{"formula": "zinc-blende Si0.5Ge0.5", "case": "+1.5% (001) biaxial strain", "xc": "GFN1-xTB (tight binding)", "remark": "without LO-TO splitting", "highest-frequency Γ mode without LO–TO splitting [cm^-1]": 323, "expt.": "Si0.5Ge0.5 (diamond-type random alloy, Fd-3m): highest zone-centre phonon 490 cm⁻¹ (film, 300 K, Raman scattering)"}
{"formula": "ZnN4H8Br2", "sg": "C2/m", "xc": "PET-MAD-S 1.6 (machine-learned potential)", "remark": "without LO-TO splitting", "highest-frequency Γ mode without LO–TO splitting [cm^-1]": 3377}
{"formula": "ordered Hg0.5Cd0.5Se", "sg": "P3m1", "case": "P = 2 GPa", "xc": "PBEsol+D3(BJ)", "remark": "without LO-TO splitting", "highest-frequency Γ mode without LO–TO splitting [cm^-1]": 203}
{"formula": "Ruddlesden-Popper Sr2ZrO4", "sg": "I4/mmm", "xc": "rigid-ion Morse (force field)", "remark": "without LO-TO splitting", "highest-frequency Γ mode without LO–TO splitting [cm^-1]": 916}
{"formula": "Sn5C2Ge3", "sg": "I-4m2", "xc": "PET-OMAD-S (machine-learned potential)", "remark": "without LO-TO splitting", "highest-frequency Γ mode without LO–TO splitting [cm^-1]": 491}
{"formula": "V2O2Se", "sg": "I4/mmm", "xc": "MACE-MPA-0 (machine-learned potential)", "remark": "without LO-TO splitting", "highest-frequency Γ mode without LO–TO splitting [cm^-1]": 596}
{"formula": "TiSiC2", "sg": "P3m1", "case": "+1% (0001) biaxial strain", "xc": "r²SCAN", "remark": "without LO-TO splitting", "highest-frequency Γ mode without LO–TO splitting [cm^-1]": 835}
{"formula": "LiPd2Cu", "sg": "Fm-3m", "xc": "GGA-PBE", "remark": "doubtful: differences from other cells or methods may come from unequal k-meshes, smearings or other settings; without LO-TO splitting", "highest-frequency Γ mode without LO–TO splitting [cm^-1]": 375}